Calculated properties

Task: estimate the PBE result for Fe2Mo (#194) (remark: doubtful: the average over energy may be far from the value at the Fermi level itself, and can even change the other way).
Answer: spin polarisation near the Fermi level 9.90 %

Q: What does r2SCAN give for VSSe (#156)?
A: The spin polarisation near the Fermi level is 28.70 %.

Task: estimate the PBE+D3(BJ) result for MoTiS3Te (P3m1) (remark: doubtful).
Answer: spin polarisation near the Fermi level 30.85 %

Task: estimate the r2SCAN result for Fe3Co4Ni2Si3 (#164).
Answer: spin polarisation near the Fermi level -36.94 % and largest spin moment on one atom 3.068 μB

Q: What does revTPSS give for CoAl (cobalt monoaluminide) (#221) (on the lattice of IrAl) (remark: doubtful)?
A: The spin polarisation near the Fermi level is 52.75 %.

Task: estimate the PBE result for MnTe2 (manganese ditelluride) (#205) (on the lattice of RuTe2).
Answer: spin polarisation near the Fermi level -34.01 % and largest spin moment on one atom 2.857 μB
Experiment gives unstrained MnTe2 (Pa-3) an ordered moment of 4.28 μB (for Mn, at 4 K).

Task: estimate the PBE result for Ta5Cr3Al2C6 (#156).
Answer: spin polarisation near the Fermi level 39.66 % and largest spin moment on one atom 1.803 μB

Task: estimate the PBEsol result for Ba2VNbO6 (#123) (+1.5% uniaxial strain along [001], other dimensions held).
Answer: spin polarisation near the Fermi level 40.46 %, energy relative to the unstrained cell 2.187 meV/atom and uniaxial stress, positive in tension 4.018 GPa

Q: What does PBEsol give for MnRuCo2Ni4 (Pmm2)?
A: The spin polarisation near the Fermi level is 6.48 % and the largest spin moment on one atom is 2.861 μB.

Task: estimate the LDA result for Li6CoBi2 (#189).
Answer: spin polarisation near the Fermi level -49.72 % and largest spin moment on one atom 1.227 μB

Task: estimate the PBEsol result for AgCo2Sn (#25).
Answer: spin polarisation near the Fermi level -64.15 % and largest spin moment on one atom 1.307 μB

Task: estimate the PBEsol result for Co5Mo3 (#155) (on the lattice of W5Mo3).
Answer: spin polarisation near the Fermi level -11.65 % and largest spin moment on one atom 1.122 μB

Task: estimate the PBEsol result for Mg2Cu3O5 (#44).
Answer: spin polarisation near the Fermi level 3.60 % and largest spin moment on one atom 0.549 μB

Q: What does PBEsol give for NbMoO5 (#38) (on the lattice of VMoO5)?
A: The spin polarisation near the Fermi level is 15.38 % and the largest spin moment on one atom is 0.387 μB.

Q: What does LDA give for body-centered cubic cobalt metal (remark: doubtful)?
A: The spin polarisation near the Fermi level is -79.24 %.

Q: What does r²SCAN+rVV10 give for La2TiGaO6 (#123) (at 5 GPa) (remark: doubtful)?
A: The spin polarisation near the Fermi level is 66.94 %.

Q: What does PBEsol give for Li4Fe3CoO8 (#166) (+0.5% uniaxial strain along [0001])?
A: The spin polarisation near the Fermi level is 0.97 % and the largest spin moment on one atom is 3.583 μB.

Task: estimate the PBE result for tetragonal La2CoO4 (#139) (spins ferromagnetic) (remark: doubtful).
Answer: spin polarisation near the Fermi level -52.37 %

Q: What does PBEsol give for Cu2SiO4 (#141) (+1.5% uniaxial strain along [001])?
A: The spin polarisation near the Fermi level is -5.00 %, the largest spin moment on one atom is 0.579 μB and the energy relative to the unstrained cell is -0.253 meV/atom.

Q: What does PBEsol give for ordered FeSe0.75Te0.25 (#25) (remark: doubtful)?
A: The spin polarisation near the Fermi level is -29.20 %.

Task: estimate the PBEsol result for VFeC (#156) (+0.8% uniaxial strain along [0001]) (remark: doubtful).
Answer: spin polarisation near the Fermi level 14.62 %

Q: What does SCAN give for Heusler ZnCo2Ge (remark: doubtful)?
A: The spin polarisation near the Fermi level is 19.10 %.

Q: What does PBEsol give for CoSnF6 (#225)?
A: The spin polarisation near the Fermi level is -100 % and the largest spin moment on one atom is 2.525 μB.

Q: What does SCAN give for CdVO3 (#99) (remark: doubtful)?
A: The spin polarisation near the Fermi level is 80.73 %.